Simulation summary

- MgNiN (space group P4/mmm, no. 123): DFT-r2SCAN heat of formation -0.44 eV/atom
- ordered GaP0.5Sb0.5 (space group I-42d, no. 122), P-site S, 1 out of 10: DFT-PBEsol calculated max. energy gap near EF 0.614 eV, calculated highest occupied to lowest unoccupied eigenvalue gap 0.000 eV
- Au2AgCuIn (space group R3m), (11-20) surface, 4.5 Å film: DFT-HSE06 electron work function 4.57 eV
- rubidium copper trichloride (space group C2/c, no. 15), neutral Rb vacancy defect, 40-atom supercell: DFT-PBEsol total magnetic moment per cell 7 μ_B, largest local magnetic moment (spin contribution) 0.502 μ_B
- Mg5Pd6Sn(001) (space group P2/m, no. 10), d_slab = 6.6 Å: HSE03 N(E) within ~0.2 eV of EF 0.381 states/eV per atom
- ordered W0.5Mo0.5STe (space group Pm, no. 6): r2SCAN+rVV10 (remark: doubtful) average electron effective mass 0.53 m_e
- Ti6ZnBi (space group Pm-3, no. 200), neutral Zn-on-Bi antisite, 32-atom supercell: DFT-r2SCAN N(E) within ~0.4 eV of EF 1.297 states/eV per atom
- CuGa4Al (space group I4/mcm, no. 140), neutral Cu self-interstitial, vs. pure elements, 24 atoms/cell: DFT-r2SCAN defect formation enthalpy ΔHf 0.48 eV
- Np3Se4 (space group I-43d), P substituting for Se, 6.25% P: DFT-PBEsol lattice parameter a 8.517 Å, average of the 9 shortest interatomic distances from the doping site 2.991 Å, change in average atomic volume -1.002 %
- Mg2HfIn (space group P4/mmm), Nb substituting for Hf, 1 in 8: r2SCAN+SOC N(E) within ~0.4 eV of EF 0.406 states/eV per atom
- Mg4Zn4S5Se3 (space group P3m1), neutral Se vacancy (site 3 of 3), 48-atom cell, from the pure elements: OFR2 (remark: doubtful: it includes the strain energy of another functional's geometry) defect formation enthalpy ΔHf 3.83 eV
- Mg4YPt2 (space group P42/mnm, no. 136), Mg-site Ag, 1 out of 32: DFT-PBEsol N(E) within ~0.4 eV of EF 0.515 states/eV per atom
- tetragonal yttrium orthoniobate(001), d_slab = 5.4 Å: DFT-HSE06 calculated lowest direct bandgap 5.945 eV [measured: bulk YNbO4 (monoclinic fergusonite, C2/c): band gap = 4.55 eV (powder, UV-vis diffuse reflectance)]
- V2W3CN4 (space group Amm2, no. 38): HISS N(E) within ~0.4 eV of EF 0.300 states/eV per atom
- LaCrAs2(11-20) (space group R-3m, no. 166), d_slab = 4.0 Å: DFT-HSE06 net spin moment 0.75 μB/atom
- Heusler ScPd2Ga: DFT-HSE06 (remark: doubtful: it includes the strain energy of another functional's geometry) heat of formation -1.04 eV/atom
- β-YDS: MN15 calculated max. energy gap near EF 7.939 eV, calculated highest occupied to lowest unoccupied eigenvalue gap 7.939 eV
- ordered Sn0.75Ge0.25O2 (space group C222, no. 21), neutral Sn vacancy defect (site 1 of 2), vs. pure elements, 36 atoms/cell: DFT-HSE06 (remark: doubtful: it includes the strain energy of another functional's geometry) defect formation enthalpy ΔHf 12.38 eV
- K2MgSnTe4 (space group I-42m, no. 121), neutral K vacancy defect, 32-atom supercell: mBJ (remark: doubtful: the moment doesn't fit the electron count, so bands are partly filled on this k-mesh) total magnetic moment per cell 0.673 μ_B, largest local magnetic moment (spin contribution) 0.029 μ_B
- ordered Cd0.4Zn0.6S0.4Se0.6 (space group Imm2, no. 44): DFT-PBEsol heat of formation -0.66 eV/atom
- ordered In0.2Al0.8P0.2Sb0.8(100) (space group I-4, no. 82), d_slab = 14.4 Å: WC ionization potential 4.81 eV
- Ba5Ga (space group P4/mmm, no. 123): DFT-r2SCAN heat of formation -0.12 eV/atom
- BaSr4Ca (space group P4/mmm): DFT-r2SCAN N(E) within ~0.2 eV of EF 1.251 states/eV per atom
- LaNiGe3 (space group I4mm, no. 107), Ge-site Sb (5-fold site), 1 out of 15: TM N(E) within ~0.4 eV of EF 0.306 states/eV per atom
- AgRhF5 (space group C2/c), neutral F vacancy (site 2 of 3), 28-atom cell: DFT-PBEsol N(E) within ~0.4 eV of EF 0.702 states/eV per atom, spin polarization near the Fermi level -26.07 %, total magnetic moment per cell 2.794 μ_B, largest local magnetic moment (spin contribution) 0.374 μ_B
- Hg2ZnSe3 (space group P3m1): DFT-PBEsol calculated E_gap 0.00 eV
- RhPt2ZnO6 (space group Cmmm, no. 65), Pt-site Au, 1 out of 6: BEEF-vdW N(E) within ~0.4 eV of EF 0.319 states/eV per atom, spin polarization near the Fermi level -3.99 %
- RhAuIn4, (101)-oriented film, around 7 Å thick, {111} surface in the parent cubic setting, substitutional Al on the outermost In sites: DFT-HSE06 calculated E_gap 0.00 eV
- ScZr2Zn5(100) (space group I4/mmm, no. 139), d_slab = 8.9 Å: DFT-PBEsol calculated E_gap 0.00 eV
- Ba2Sr6Au(111) (space group Fm-3m, no. 225), d_slab = 14.1 Å: HSE03 electron work function 2.56 eV
- PdPtNi3 (space group Pm, no. 6): HISS (remark: doubtful: the cells may be in different spin or electronic states, so their differences needn't come from the stated change) net spin moment 0.75 μB/atom
- Ni4AuAgIn6 (space group P2/m, no. 10): DFT-PBEsol N(E) within ~0.4 eV of EF 0.460 states/eV per atom